Formula  Space group  System  Functional  Remark  Result  experimental value
Sr2Ni2Ru2Si3Ge  C2  -0.75% biaxial strain in the (001) plane  HSE12s+SOC  -  density of states within about 0.2 eV of the Fermi level 0.241 states/eV per atom; energy relative to the unstrained cell 1.208 meV/atom; mean in-plane stress, positive in tension -1.536 GPa  -
fct FePt  -  +3% strain along the [100] axis, no transverse cell relaxation  GGA-PBEsol  -  density of states within about 0.2 eV of the Fermi level 0.680 states/eV per atom; mean Fermi velocity 4.905 10⁵ m/s; spin polarisation near the Fermi level -41.36 %; largest spin moment on one atom 2.965 μB; energy relative to the unstrained cell 15.00 meV/atom; uniaxial stress, positive in tension 10.74 GPa  FePt (P4/mmm): ordered moment 2.8 μB (for Fe, by neutron diffraction, on a bulk sample)
La2Rh  P-3m1  -  HSE  -  density of states within about 0.2 eV of the Fermi level 0.800 states/eV per atom; mean Fermi velocity 4.449 10⁵ m/s; shear modulus (Hill average) 11.10 GPa; Young's modulus (Hill average) 28.44 GPa; elastic constant C11 60.46 GPa; elastic constant C12 21.43 GPa  -
LaZr3  Pmm2  -  rMS-RPBEl  -  density of states within about 0.2 eV of the Fermi level 1.220 states/eV per atom; mean Fermi velocity 2.805 10⁵ m/s  -
PdZn5  P-62m  -  GGA-PBEsol  -  density of states within about 0.2 eV of the Fermi level 0.254 states/eV per atom; Drude plasma energy (mean over directions) 7.803 eV; Drude plasma energy (in the basal plane) 7.472 eV; Drude plasma energy (along c) 8.426 eV; resistivity times mean free path, ρλ (mean over directions) 9.149 10⁻¹⁶ Ω m²; resistivity times mean free path, ρλ (in the basal plane) 9.758 10⁻¹⁶ Ω m²  -
ZrTa2W3  P2/m  -  HSE  -  density of states within about 0.2 eV of the Fermi level 0.751 states/eV per atom  -
Ag2Sb  C2/c  -  DFT-LDA  -  density of states within about 0.2 eV of the Fermi level 0.446 states/eV per atom  -
GdCuMnGe2  I-4m2  -  HISS  -  density of states within about 0.2 eV of the Fermi level 0.294 states/eV per atom; spin polarisation near the Fermi level -51.05 %; largest spin moment on one atom 7.143 μB  -
ZnPtSn  F-43m  on the lattice of MgPtSn  GGA-PBEsol  -  density of states within about 0.2 eV of the Fermi level 0.410 states/eV per atom; mean Fermi velocity 10.16 10⁵ m/s; Drude plasma energy (mean over directions) 7.444 eV; resistivity times mean free path, ρλ (mean over directions) 9.339 10⁻¹⁶ Ω m²  -
CaMg2Hg2  I4/mmm  on the lattice of CaMg2Au2  MS0  -  density of states within about 0.2 eV of the Fermi level 0.464 states/eV per atom  -
Hf4CF3  Pm-3m  -  DFT-LDA  -  density of states within about 0.2 eV of the Fermi level 0.518 states/eV per atom  -
Nb2VMo  Fm-3m  -  BEEF-vdW  -  density of states within about 0.2 eV of the Fermi level 1.323 states/eV per atom; mean Fermi velocity 4.722 10⁵ m/s; shear modulus (Hill average) 42.02 GPa; Young's modulus (Hill average) 117.5 GPa; elastic constant C11 287.8 GPa; elastic constant C12 144.0 GPa  -
ScAgSn  F-43m  -  rev-vdW-DF2  -  density of states within about 0.2 eV of the Fermi level 0.151 states/eV per atom; mean Fermi velocity 3.505 10⁵ m/s  -
Ir6SiGe  I-42m  ε_[001] = +2.25%, uniaxial  DFT-LDA  -  density of states within about 0.2 eV of the Fermi level 0.548 states/eV per atom; energy relative to the unstrained cell 8.157 meV/atom; uniaxial stress, positive in tension 8.304 GPa  -
Ta6O  C2/m  -  HSE12s+SOC  -  density of states within about 0.2 eV of the Fermi level 0.424 states/eV per atom  -
CaMnSn  P4/nmm  -  v2-sregTM  not the ground state  density of states within about 0.2 eV of the Fermi level 0.771 states/eV per atom; spin polarisation near the Fermi level -43.20 %; largest spin moment on one atom 3.882 μB  -